1. Li2Na2HfTe4 (C222): evGW0@r2SCAN theoretical smallest direct gap 5.084 eV
2. Sc2HfCu (P4/mmm), +1% uniaxial strain along [001], other dimensions held: MACE-MPA-0 (machine-learned potential) energy relative to the unstrained cell 0.572 meV/atom, uniaxial stress, positive in tension 0.907 GPa
3. Pt$_{3}$V$_{5}$ (P-4m2): r2SCAN-L energy of formation -0.40 eV/atom
4. ZrNb2TaS8 (P3m1): PBEsol+DMFT largest lasting moment of a d shell in the paramagnet 0.283 μB, largest instantaneous moment of a d shell 1.692 μB, mass enhancement of the quasiparticles 1.145
5. TbFCl2 (C2/c): HSE net moment 1.50 μB/atom
6. GaCu$_{2}$Zr (Fm-3m): WC density of states within about 0.2 eV of the Fermi level 0.299 states/eV per atom, mean Fermi velocity 7.433 10⁵ m/s
7. RbSrH2F (P4/mmm, no. 123): r2SCAN+D3(BJ) theoretical band gap 3.12 eV
8. TiAg$_{2}$MgSe$_{4}$ (I-4): LDA energy of formation -0.64 eV/atom
9. CoPS$_{4}$ (C2/m): r²SCAN theoretical band gap 1.10 eV
10. Ga$_{2}$SbTe$_{2}$Se$_{2}$ (Cm): HSE theoretical band gap 0.00 eV
11. Cs4TlICl4 (I4/m): HSE (remark: doubtful: it includes the strain energy of another functional's geometry) energy of mixing from Cs4TlCl5 and Cs4TlI5 in the I4 structure 15.74 meV/atom
12. alpha-germanium telluride: PET-OMAD-S (machine-learned potential) volume 26.1 Å³/atom; vs observed: GeTe (Fm-3m): volume 26.81 Å³/atom (diffraction)
13. HfSc3Co2 (Fmm2): HSE (remark: without LO-TO splitting) top optical phonon 248 cm-1
14. Na2AgAuSe2 (P-6m2): HSE theoretical band gap 0.00 eV
15. Li$_{2}$AgPS$_{4}$ (I-42m), +4.5% shear strain between [100] and [001]: PET-OMat-S (machine-learned potential) (remark: without LO-TO splitting) top optical phonon 510 cm-1
16. Sr3Ca3GeS8 (R-3m): r2SCAN+rVV10 energy of formation -2.03 eV/atom